First-principles data

Hf2TiMoSi8 in P2 / AM05 / formation energy: -0.64 eV/atom
WSSe in R3m, freestanding sheet, 2 layers thick / WC / hole mass (harmonic mean over directions): 0.909 m_e
LiAl5O8 in Pmna / PBEsol / lattice constant a: 5.632 Å / lattice constant b: 5.587 Å / lattice constant c: 7.896 Å / density: 3.607 g/cm³ / mean distance to the nearest neighbour: 1.828 Å / mean distance from Li to its 6 nearest neighbours: 2.021 Å; vs measured: LiAl5O8 (ζ (cubic), Fd-3m): density 3.61 g/cm³
SnPbGe2Se2S2 in P1 / r²SCAN (remark: doubtful: it includes the strain energy of another functional's geometry) / formation energy: -0.34 eV/atom
hafnium germanate in C2/c, Vac(Hf) (q = 0) center, calculated in a cell of 24 atoms / HSE06@PBE / theoretical widest gap near the Fermi level: 5.721 eV / theoretical gap between filled and empty levels: 5.721 eV
HfZrVTe6 in Cm, freestanding sheet, 2 layers thick / PBE+D3(BJ) / density of states within about 0.2 eV of the Fermi level: 0.554 states/eV per atom / spin polarisation near the Fermi level: 55.33 % / largest spin moment on one atom: 1.495 μB
ordered Mg0.25Cd0.25Zn0.5O in Cm / PBEsol / shortest distance between two atoms: 1.942 Å
LaCu2Si2 in I4/mmm / PBEsol / volume: 16.6 Å³/atom
Si3Se2O4 in C2, Sb(Si) center (4-fold site), sublattice concentration 1/9 / PBE+D3(BJ) / theoretical widest gap near the Fermi level: 0.827 eV / theoretical gap between filled and empty levels: 0.000 eV
gallium bismide(001) slab in P4/nmm, thickness t = 18.8 Å / PBE / work function: 4.30 eV
AlB3P2As2 in R3m / HSE06 / theoretical smallest direct gap: 2.301 eV
Si7C in Amm2, O(i) (q = 0) center, calculated in a cell of 32 atoms / GFN1-xTB (tight binding) / density of states within about 0.4 eV of the Fermi level: 0.165 states/eV per atom
zirconium orthogermanate(100) slab in I-4m2, thickness t = 5.8 Å / PBE / surface energy: 0.66 J/m2
rock-salt indium(II) selenide / PBE / bulk modulus: 50 GPa; vs measured: bulk modulus 51.2 GPa (rock-salt, high-pressure phase, equation of state extrapolated to zero pressure, powder XRD)
rhombohedral elemental antimony(0001) slab, thickness t = 18.4 Å / PBEsol (remark: doubtful: the k-mesh, or the interpolation on it, may be too coarse) / work function: 4.30 eV; vs measured: Sb (rhombohedral, R-3m): work function 4.55 eV
NbW(010) slab in Cmmm, thickness t = 11.4 Å / PBE / mean distance to the nearest neighbour: 2.760 Å / distance between the film's outermost nuclei: 9.188 Å / shortest distance between two atoms: 2.690 Å
gallium(III) antimonide in I-4m2, at a (001) biaxial strain of +3% / PBEsol / lattice constant a: 4.452 Å / lattice constant c: 5.935 Å
MoCrSiGe(001) slab in P21, thickness t = 14.5 Å / PBE / spin polarisation near the Fermi level: 15.11 % / largest spin moment on one atom: 1.907 μB
cubic CaTiO3 in Pm-3m / PBEsol / volume: 11.4 Å³/atom; vs measured: CaTiO3 (Pnma): volume 11.18 Å³/atom (298 K, diffraction)
willemite-II Si3N4 in I-43d, Bi substituting for Si, 1 in 12 / LAK / net spin moment of the cell: 1 μB / largest spin moment on one atom: 0.161 μB
YScPt2Bi2 in P-4m2 / PBE0 / theoretical gap between filled and empty levels: 0.000 eV
ordered SnS1.5Te0.5 in P3m1, Cl(S) center (site 2 of 3), sublattice concentration 1/12 / r²SCAN+D3(BJ) / density of states within about 0.4 eV of the Fermi level: 0.333 states/eV per atom
NbMo3S8 in P-6m2 / GFN1-xTB (tight binding) (remark: doubtful: it relaxed to a cell whose proportions differ from the given one's by over 8%) / density of states within about 0.4 eV of the Fermi level: 0.227 states/eV per atom
CoAg(11-20) slab in P-6m2, thickness t = 9.2 Å / LDA / net magnetic moment: 0.78 μB/atom
LiBC5(010) slab in Amm2, thickness t = 3.8 Å / PBEsol+D3(BJ) / theoretical band gap: 0.00 eV
TiTaSi2 in Immm / PET-MAD-S 1.6 (machine-learned potential) / volume: 15.0 Å³/atom
ordered Ga0.5Al0.5Sb(11-20) slab in R3m, thickness t = 4.3 Å / PBEsol / mean distance to the nearest neighbour: 2.613 Å / distance between the film's outermost nuclei: 2.790 Å / shortest distance between two atoms: 2.601 Å
β-NaFeO2-type magnesium silicon nitride, Mg(i) (q = 0) center, calculated in a cell of 32 atoms / HSE06@PBE / theoretical widest gap near the Fermi level: 2.670 eV / theoretical gap between filled and empty levels: 2.670 eV; vs measured: undoped MgSiN2 (wurtzite-type superstructure, orthorhombic, Pna21): band gap 5.6 eV (powder, X-ray absorption and emission spectroscopy)
ordered Hf0.5Zr0.5C in R-3m, Vac(Hf) (q = 0) center, calculated in a cell of 28 atoms / PBE / density of states within about 0.4 eV of the Fermi level: 0.289 states/eV per atom
ordered AlP0.75As0.25 in R3m / PBE / lattice constant a: 3.932 Å / lattice constant c: 38.54 Å
O3I in P-1, sheet, 1 layer / PBE+D3(BJ) / mean distance to the nearest neighbour: 1.870 Å / height between the outermost atoms: 2.528 Å / lattice constant a: 8.886 Å / lattice constant b: 10.38 Å
GeTe in P63/mmc, (10-10) surface, 14.7 Å film / PBE (remark: doubtful) / density of states within about 0.2 eV of the Fermi level: 0.177 states/eV per atom